Calculated properties

TiSn2Se6 (C2/m), -2% biaxial strain in the (001) plane; optB88-vdW; V/N: 24.8 Å^3/atom
BiSbSeTe<sub>2</sub> (P2/m); optB88-vdW; V/N: 33.7 Å^3/atom
CaCu<sub>2</sub>Hf (P4/mmm); DFT (PBEsol); V/N: 18.7 Å^3/atom
FeAl (Pm-3m); rSCAN; V/N: 11.6 Å^3/atom [experiment: volume = 12.32 Å³/atom (diffraction)]
HgPdS<sub>2</sub> (P3m1); HSE06 hybrid DFT (remark: doubtful: it relaxed to a cell whose proportions differ from the given one's by over 8%); V/N: 23.9 Å^3/atom
MgO (Cmc21); r2SCAN meta-GGA; V/N: 11.7 Å^3/atom [experiment: MgO (Fm-3m): volume = 9.35 Å³/atom (300 K, diffraction)]
ordered Ga<sub>0.5</sub>Al<sub>0.5</sub>N (R3m), -0.5% [11-20] uniaxial strain; r2SCAN meta-GGA; V/N: 10.9 Å^3/atom
Al<sub>2</sub>AsIn<sub>3</sub>Sb<sub>4</sub> (R3m); r2SCAN+D4; V/N: 31.1 Å^3/atom
KLiSe<sub>4</sub>TaTl (I222); PET-OMAD-S+D3(BJ) (machine-learned potential); V/N: 24.7 Å^3/atom
Hf<sub>2</sub>S<sub>5</sub>SeTi (Cm); PET-OMAD-S+D3(BJ) (machine-learned potential); V/N: 19.5 Å^3/atom
Cu<sub>2</sub>NiZn<sub>3</sub> (P4/mmm); DFT (PBEsol); V/N: 12.0 Å^3/atom
YGaAl2N4 (Pmm2), +2.4% uniaxial strain along [010]; r2SCAN meta-GGA; V/N: 12.3 Å^3/atom
LiSrAs (P63/mmc); revTPSS; V/N: 23.8 Å^3/atom [experiment: LiSrAs (Pnma): volume = 23.13 Å³/atom (295 K, diffraction)]
InGaAsBi (P3m1); HSE12s; V/N: 30.1 Å^3/atom
RhSn<sub>2</sub> (I4/mcm), biaxial ε<sub>∥</sub> = +1%, (001) plane; HISS; V/N: 19.4 Å^3/atom [experiment: unstrained RhSn2 (I4/mcm): volume = 19.37 Å³/atom (diffraction)]
FeRbSe<sub>2</sub> (C2/c), biaxial ε<sub>∥</sub> = +1.6%, (010) plane; MACE-MPA-0 (machine-learned potential); V/N: 29.3 Å^3/atom
Au<sub>5</sub>Rb (P6/mmm); r2SCAN meta-GGA; V/N: 22.0 Å^3/atom [experiment: volume = 21.30 Å³/atom (diffraction)]
S<sub>6</sub>SnTiZr (Cm); HSE06+D3(BJ); V/N: 20.6 Å^3/atom
BiHf<sub>2</sub>NaO<sub>6</sub> (Imm2), +1% [001] uniaxial strain; r2SCAN meta-GGA; V/N: 13.2 Å^3/atom
La3ZnN (P4/mmm); r2SCAN meta-GGA; V/N: 24.5 Å^3/atom
ordered Sn<sub>0.125</sub>Si<sub>0.875</sub> (R3); PET-OMat-S (machine-learned potential); V/N: 19.8 Å^3/atom
HfO<sub>8</sub>Sn<sub>3</sub> (C222); r2SCAN meta-GGA; V/N: 13.7 Å^3/atom
ordered InP<sub>0.25</sub>Sb<sub>0.75</sub> (R3m); HSE06 hybrid DFT; V/N: 32.6 Å^3/atom
CoLi<sub>2</sub>O<sub>4</sub>Sn (P2/m); HISS; V/N: 9.8 Å^3/atom